Computed values

tetragonal LiSc4Ru2Al (P4/mmm, #123) by phonons alone in r²SCAN, at 300 K → electron mean free path λ at 300 K (r2SCAN) 7.7 nm
tetragonal Pb2OF2 (P42/mcm, #132) by r²SCAN+rVV10 → volume per atom 19.9 Å³/atom; vs measured: Pb2OF2 (P42/nmc): volume 19.02 Å³/atom (diffraction)
LiRhTiO4 (Imma) by r²SCAN+rVV10 → magnetization M 0.00 μB per atom
trigonal Hf4Zr4N (P-3m1, #164) by PET-OMAD, Reuss's bound at 300 K (on a structure that the potential relaxed and DFT didn't) → bulk modulus in the Reuss approximation at 300 K computed with a machine-learned force field 103 GPa
monoclinic TlAsTe2 (P21, #4) by DFT-r2SCAN → magnetization M 0.00 μB per atom
BaRhSi3 (I4mm) by PET-OMat, quasi-harmonic to first order, on a structure that the potential relaxed and DFT didn't → linear thermal expansion coefficient α_c at 300 K calculated with a machine learning interatomic potential 1.1 ppm/K
LuBiO4 (Cmmm), temperature: 300 by Boltzmann equation in PET-MAD, on a structure that the potential relaxed and DFT didn't → average κ_L at 300 K (MLIP, BTE) 19.05 W/mK, BTE-calculated κ_latt in the direction of easiest heat flow at 300 K (ML interatomic potential) 23.36 W/mK, lowest directional lattice thermal conductivity at 300 K from the Boltzmann transport equation with a machine-learning interatomic potential 13.05 W/mK, ratio of maximum to minimum directional lattice thermal conductivity at 300 K from the Boltzmann transport equation with a machine learning interatomic potential 1.79, direction-averaged LTC in the isotopically pure limit at 300 K (MLP-based phonon BTE) 19.06 W/mK, average phonon broadening relative to mode frequency at 300 K from the BTE with a machine-learning force field 1.4 %
monoclinic MoSe2O7 (C2, #5) by r²SCAN+rVV10 → volume per atom 14.9 Å³/atom
tetragonal LiLaSiS4 (I-4, #82) by r²SCAN+rVV10 → magnetization M 0.00 μB per atom
hexagonal LaAu5 (P6/mmm, #191) by r²SCAN+rVV10 → magnetization M 0.00 μB per atom
orthorhombic Y3Ni3Ga (Cmcm, #63) by r²SCAN+rVV10, from the Fermi surface → mean plasma energy ħω_p 2.92 eV
LaInTe2 (R-3m) by DFT-r2SCAN → high-frequency dielectric constant 9.83
monoclinic LiYI4 (P2/m, #10) by r²SCAN+rVV10 → magnetization M 0.00 μB per atom
rhombohedral Li2Mg2In (R-3m, #166) by DFT-r2SCAN → D_calc 3.01 g/cm^3, Fermi-level density of states 0.232 per eV per atom
trigonal Ti3SnC2 (P-3m1, #164) by DFT-PBEsol → smallest principal value of the phonon-limited resistivity tensor at 300 K 13.69 μΩ-cm, ratio of the resistivity along the least conductive direction to that along the most conductive 1.96, resistivity due to phonon scattering at 77 K, calculated with Ziman's formula 1.63 μΩ-cm, temperature coefficient of resistivity (TCR) due to electron-phonon scattering at 300 K 0.43 % per K, electron momentum relaxation time at 300 K (Drude model) 17.4 fs, ħω_p (PBEsol) 4.15 eV
orthorhombic LaTcGeSi (Cmcm, #63) by DFT-r2SCAN → volume per atom 20.3 Å³/atom
tetragonal Ti3O5F2 (I-4m2, #119) by DFT-HSE06 → calculated lowest direct bandgap 3.80 eV
tetragonal TbMn2Si2 (I4/mmm, #139) by DFT-PBEsol (remark: 4f moments left out) → magnetization M 0.00 μB per atom; vs measured: saturation moment per atom 1.12 μB (ThCr2Si2 type, powder, 4.2 K, at 20 kOe, Faraday method)
Ba3H4S5 (P-3m1) by HSE06+D3 → E_f -1.27 eV atom⁻¹
hexagonal platinum monoboride (P63/mmc, #194) by DFT-r2SCAN → volume per atom 11.0 Å³/atom; vs measured: volume 9.91 Å³/atom (diffraction)
rhombohedral potassium niobate (R3, #146) by DFT-HSE06 → calculated lowest direct bandgap 5.04 eV
orthorhombic titanium dioxide (Pnma, #62) by DFT-r2SCAN → volume per atom 16.4 Å³/atom; vs measured: TiO2 (P42/mnm): volume 10.41 Å³/atom (diffraction)
triclinic PdSe2Br6 (P-1, #2) by r²SCAN+rVV10 → principal component of the electric field gradient at the bromine nucleus 79.71 10²¹ V/m², EFG asymmetry parameter η at Br 0.09, nuclear quadrupole resonance frequency of ⁷⁹Br 297.91 MHz, ⁷⁹Br quadrupolar coupling constant C_Q 594.96 MHz
K2Si2O5 (Cc), gap: G0W0 by the Bethe-Salpeter equation (on r²SCAN's bands) → Bethe-Salpeter binding energy E_b of the first singlet exciton 1.164 eV, energy offset ΔE of the lowest optically bright exciton from the lowest singlet state 0.000 meV, E(first non-dark singlet) − E(S_1) 0.000 meV, total oscillator strength of the first bright excitonic transition 0.26 per nm³, polarization-maximized oscillator strength of the lowest bright excitonic transition 0.8 per nm³, E(S_1) − E(T_1) 209.8 meV